First-principles data

## Cd4SSe3 (space group Pmn21)
PET-OMAD-S (machine-learned potential) results
remark: without LO-TO splitting
ω_max(Γ): 265 cm⁻¹

## Ba10CaLa (space group #139), +1% isotropic strain within the (100) plane
DFT-HSE06 results
theoretical band gap: 0.00 eV

## MgZn3O4 (space group #65), -1.2% [100] uniaxial strain
HLE17 results
theoretical E_g^dir: 2.697 eV
observed: Mg0.25Zn0.75O (alloy, wurtzite, P63mc): band gap = 3.8 eV (film, 300 K, optical absorption)

## AuPdAgIn (space group #47)
WC results
near-Fermi-level density of states (DOS, window half-width ≈ 0.2 eV): 0.407 states/eV per atom
average band velocity magnitude at E_F: 7.383 10⁵ m/s